optB88-vdW gives a (001)-oriented surface of β-SnLi (10.7 Å thick layer) a theoretical band gap of 0.0 eV. In the lab, bulk SnLi (phase not stated) shows a band gap of 0 eV (metallic, no gap).

HISS gives a (101)-cut slab of Au3Zr2Mg (~12 Å slab cut parallel to {301} of the tetragonal parent structure, with Hg occupying the outermost Au sites) a theoretical band gap of 0.0 eV.

HSE06 predicts that the (110) surface of CeSi2 (I41/amd) (5.7 Å film) has a theoretical band gap of 0.0 eV. When bulk CeSi2 (ThSi2 type, I41/amd) is measured, the band gap is 0 eV (a metal, no gap).

HISS predicts that a (010)-oriented surface of monoclinic TlCsTeSe2 (C2/m) (8.1 Å thick layer) has a theoretical band gap of 0.6 eV.

HISS predicts that a (010)-oriented surface of monoclinic ScYO4 (Cm) (5.3 Å thick layer) has a theoretical band gap of 4.3 eV.

HSE06 gives a sheet of Ge4Se3Te (P21/m) (2 layers) a theoretical band gap of 1.5 eV.

HSE06 predicts that the (11-20) surface of Y2BiTe (R-3m) (6.6 Å film) has a theoretical band gap of 0.0 eV.

HSE06 gives the (110) surface of Cs2MnCl6 (Fm-3m) (3.6 Å film) a theoretical band gap of 2.5 eV.

N12 predicts that monoclinic tungsten trioxide (WO3) (Cc) (remark: doubtful) has a theoretical band gap of 2.0 eV. When WO3 (γ, monoclinic I) is measured, the band gap is 2.6 eV (298 K).

rSCAN predicts that a (010)-oriented surface of orthorhombic Pb3SeTe2 (Pmmn) (12.7 Å thick layer) has a theoretical band gap of 1.3 eV.

PBEsol predicts that monoclinic CsI4 (P21/c) has a theoretical band gap of 1.7 eV.

vdW-DF3-opt2 gives rhombohedral AgSrBa2 (R3m) a theoretical band gap of 0.0 eV.

PBEsol+DMFT gives a (010)-oriented surface of orthorhombic MnTiSb (Pnma) (5.7 Å thick layer) a theoretical band gap of 0.0 eV.

PBEsol gives monoclinic scandium niobate (ScNbO4) (C2/m) a theoretical band gap of 3.3 eV. As measured, ScNbO4 (P2/c) has an optical gap of 4.8 eV (from a fit with excitons, not a Tauc plot, at room temperature, by diffuse reflectance, on a powder).

WC gives a (110)-oriented surface of cubic RhMnTe (F-43m) (8.6 Å thick layer) a theoretical band gap of 0.0 eV.

HSE06 predicts that monoclinic GaAlSr3As4 (Cm) has a theoretical band gap of 0.5 eV.

r²SCAN predicts that trigonal InBaGe (P3m1) has a theoretical band gap of 0.0 eV.

Hartree-Fock predicts that tetragonal MgSrBaS2I2 (I4mm) has a theoretical band gap of 9.1 eV.

PBEsol gives a (101)-cut slab of Pd3ScCa2 (around 10 Å in thickness, indices relative to the ordered structure's axes, outermost Ca exchanged for Li) a theoretical band gap of 0.0 eV.

PBEsol gives tetragonal YCa3 (P4/nmm) a theoretical band gap of 0.0 eV.

HISS gives a (001)-oriented surface of ScLiSi2O6 clinopyroxene (C2/c) (5.0 Å thick layer) a theoretical band gap of 5.6 eV.

PBEsol predicts that the (100) surface of CeFe2P2 (I4/mmm) (5.7 Å film) has a theoretical band gap of 0.0 eV.

HSE06 gives a two-dimensional crystal of SnZrTe4 a theoretical band gap of 0.0 eV.

HISS gives SrYPt2P2 (P-3m1) a theoretical band gap of 0.0 eV.

r²SCAN predicts that orthorhombic PtNi3V2Si6 (Fmm2) has a theoretical band gap of 0.0 eV.

HSE06 gives a (001)-cut slab of Zn5Mn2 (thickness ≈ 10 Å, indexed as {11-23} in the underlying hexagonal cell, Ni substituted for the outermost Mn) a theoretical band gap of 0.0 eV.

HSE06 predicts that monoclinic Ni5O8 (C2/m) (remark: not the ground state) has a theoretical band gap of 2.0 eV.

HSE06 predicts that a (11-20)-cut slab of NiCaSi2 (around 8 Å in thickness, indices relative to the ordered structure's axes, outermost Ca exchanged for La) has a theoretical band gap of 0.0 eV.

LDA predicts that a (100)-oriented surface of tetragonal PtRhW (I4mm) (6.9 Å thick layer) has a theoretical band gap of 0.0 eV.

HSE06 gives a (010)-oriented surface of monoclinic AlIn2F6 (C2/m) (14.5 Å thick layer) a theoretical band gap of 0.0 eV.

HSE06 gives monoclinic BiNi2SbAs2 (P21) a theoretical band gap of 0.0 eV.

HSE12 gives LiAg3Pb4Te4F4 (I-42m) a theoretical band gap of 1.8 eV.